First-principles data

Formula, Space group, Case, Functional, Atomic volume [Å³ per atom], experimental value
BaLiTeF, P4/nmm, -, PBE+D3(BJ), 24.2, -
ThGa, Pnma, uniaxial strain ε = -1.5% along [001], GGA-PBEsol, 24.5, unstrained ThGa (Pnma): volume 25.58 Å³/atom (diffraction)